With HSE06, we obtain for cubic BeMg₃S₄ [No. 215] a volume per atom of 20.3 Å3/atom.
With PBEsol, we obtain for Au3Ge [I4/mcm] (at 9 GPa) a volume per atom of 16.4 Å3/atom.
Calculations on Cd2SeTe [P3m1] with SG4 yield a volume per atom of 31.2 Å3/atom.
Calculations on trigonal Pb₃STe₂ [No. 164] with N12 yield a volume per atom of 31.2 Å3/atom.
Calculations on hexagonal MnTe [No. 194] (+2% biaxial strain in the (0001) plane) with PBEsol yield a volume per atom of 22.0 Å3/atom. Experimentally, unstrained MnTe (P63/mmc) has a volume of 25.25 Å³/atom (diffraction).
Calculations on orthorhombic BaSrHfS₄ [No. 65] (+0.5% biaxial strain in the (001) plane) with r2SCAN (remark: doubtful) yield a hole effective mass mh* harmonically averaged over directions of 0.890 m_0.
Calculations on monoclinic C₂N₂O₆S₂ [No. 15] (at 3 GPa) with RS-DDH yield a calculated E_gap of 6.82 eV.
Calculations on monoclinic ordered In₀.₅Al₀.₅O [No. 8] with LAK yield a calculated smallest valence-to-conduction band gap at the same k-point of 1.060 eV.